TiTaCu6 (Pmm2) was studied in revTPSS (remark: doubtful: it includes the strain energy of another functional's geometry), where its enthalpy of formation equals 0.00 eV/atom.
Within rSCAN, rhombohedral Ag$_{2}$Cu$_{2}$Al (R3m) (+3.6% uniaxial strain along [0001]) (remark: doubtful: the k-mesh, or the interpolation on it, may be too coarse) is found to have a DOS near E$_{F}$ (about ±0.2 eV) of 0.276 states/eV per atom.
Within SevenNet-0 (machine-learned potential), tetragonal Co$_{2}$NiIn (I4/mmm) (remark: without LO-TO splitting) is found to have an ω$_{max}$(Γ) of 220 cm-1.
monoclinic Ti$_{3}$NbSi$_{8}$ (Cm) was studied in GGA-PBE, where its volume equals 14.5 Å³ per atom.
Within revPBE, orthorhombic MnBi (Cmcm) is found to have a magnetic moment per atom of 1.85 μ_B/atom. In experiments on MnBi (NiAs type, low-temperature phase, P63/mmc), the saturation moment per atom is 1.92 μB.
NbMoRu2 (P4/mmm) (+1.5% biaxial strain in the (100) plane) was studied in GGA-PBE, where its computed bandgap energy equals 0.00 eV.
Within GGA-PBE, hexagonal Cr$_{2}$PAs (P$\bar{6}$m2) (at 4.5 GPa) is found to have a volume of 14.3 Å³ per atom.
rhombohedral MgZnGe$_{2}$O$_{6}$ (R3) (+4.5% biaxial strain in the (0001) plane) was studied in rigid-ion Morse (force field), where its E(ε) − E(0) equals 54.76 meV/atom and its mean in-plane stress (negative in compression) equals 18.64 GPa.
Within MS2, Hf2NSe (Pmm2) is found to have an enthalpy of formation of -1.18 eV/atom.
trigonal GaAlAs$_{2}$ (P3m1) was studied in GGA-PBEsol, where its unit-cell parameter a equals 4.011 Å, its unit-cell parameter c equals 19.80 Å, its mass density equals 4.452 g/cm3, its mean nearest-neighbour (NN) spacing equals 2.460 Å, its shortest center-to-vertex distance in the As coordination polyhedron equals 2.455 Å and its maximum first-shell bond length around arsenic equals 2.473 Å.
Cs2PdI6 (I4/mmm, #139) was studied in GW (G0W0 from PBE), where its computed bandgap energy equals 0.73 eV.
Within GGA-PBEsol, MgSc2S4 (Fd-3m) is found to have a volume of 21.2 Å³ per atom. Experiment gives MgSc2S4 (Fd-3m) a volume of 21.43 Å³/atom (diffraction).
An ultrathin sheet of VSe$_{2}$ was studied in PW91, where its magnetic moment per atom equals 0.13 μ_B/atom.
Within GGA-PBE, trigonal LaLuO$_{3}$ (P3m1) (-0.8% biaxial strain in the (0001) plane) is found to have a lowest ω$_{opt}$(Γ) (< 0 if imaginary) of 94.10 cm-1.
Within GGA-PBEsol, cubic Mg$_{3}$CdO$_{4}$ (Pm$\bar{3}$m) (+2% biaxial strain in the (001) plane) is found to have an E(ε) − E(0) of 6.514 meV/atom and a mean in-plane stress (negative in compression) of 4.897 GPa.
Within PBE+D3(BJ), tetragonal PbF$_{4}$ (I4/mmm) (at 4 GPa) is found to have a unit-cell parameter a of 4.274 Å, a unit-cell parameter c of 7.507 Å, a mass density of 6.857 g/cm3, a mean nearest-neighbour (NN) spacing of 2.043 Å, a maximum first-shell bond length around fluorine of 2.137 Å and a volumetric change of -11.04 %. Experiment gives PbF4 (I4/mmm) at ambient pressure a = 4.247, c = 8.03 Å (diffraction). Experiment gives PbF4 (tetragonal, I4/mmm) at ambient pressure a density of 6.7 g/cm³ (298 K).
tetragonal HfZr$_{2}$TiO$_{8}$ (I$\bar{4}$) was studied in WC (remark: doubtful), where its electron effective mass equals 2.75 m₀.
Within LAK, PbCaTi2O6 (P4/mmm) is found to have an electron effective mass of 0.70 m₀.
cubic Cu$_{6}$FeGeS$_{8}$ (F$\bar{4}$3m) (at 10 GPa) was studied in GGA-PBEsol, where its volume equals 15.8 Å³ per atom.
L12 ScPd3 (Pm-3m) was studied in GGA-PBEsol, where its enthalpy of formation equals -0.88 eV/atom.
Within MACE-MPA-0 (machine-learned potential), Pb2HfZrO6 (P4/mmm) (at 16 GPa) is found to have a lowest ω$_{opt}$(Γ) (< 0 if imaginary) of -119.3 cm-1.
Within GGA-PBE, wurtzite ZnTe is found to have a volume of 29.6 Å³ per atom. In experiments on it, the volume is 27.59 Å³/atom (diffraction).
Within GFN1-xTB (tight binding), monoclinic Ge$_{2}$Si$_{3}$ (Cm) (at 3 GPa) is found to have a volume of 22.1 Å³ per atom.
Within PET-OMat-S (machine-learned potential), orthorhombic FeCoPd$_{2}$ (Cmmm) is found to have a volume of 13.6 Å³ per atom.
Within GGA-PBEsol, LiScAs2O7 (C2) is found to have a computed direct band gap of 3.646 eV.
rhombohedral CuSbSe$_{2}$ (R3m) was studied in AM05 (remark: doubtful: it includes the strain energy of another functional's geometry), where its enthalpy of formation equals 0.01 eV/atom. As measured, CuSbSe2 (Pnma) has a formation enthalpy of -98.4 kJ/mol, or -0.255 eV per atom (at 298 K, by electromotive force measurements).
Within GGA-PBE, La3BiO4Cl4 (I4mm) is found to have an enthalpy of formation of -2.71 eV/atom.
bct Sn (I4/mmm) was studied in PW91 (remark: doubtful: it includes the strain energy of another functional's geometry), where its E − E$_{β}$-Sn equals 25.98 meV/atom.
Within r2SCAN+rVV10, triclinic Ge$_{2}$SSe (P1) is found to have a reciprocal of the direction-averaged inverse hole effective mass of 0.976 m₀ and a ΔE relative to the Pm configuration of -0.034 meV/atom.
cubic Si$_{3}$N$_{4}$ (at 1.5 GPa) was studied in GGA-PBE, where its mass density equals 3.962 g/cm3, its mean nearest-neighbour (NN) spacing equals 1.814 Å and its smallest separation between any silicon atom and another atom equals 1.784 Å. When Si3N4 (γ, Fd-3m) at ambient pressure is measured, the density is 3.93 g/cm³ (structural data).
Within GGA-PBE, Pd2S2SeTe (P21) is found to have a DOS near E$_{F}$ (about ±0.4 eV) of 0.187 states/eV per atom.
LaOI (P4/nmm) was studied in PBE+D3, where its computed bandgap energy equals 3.20 eV. When it is measured, the optical gap is 4.82 eV (powder, diffuse reflectance edge).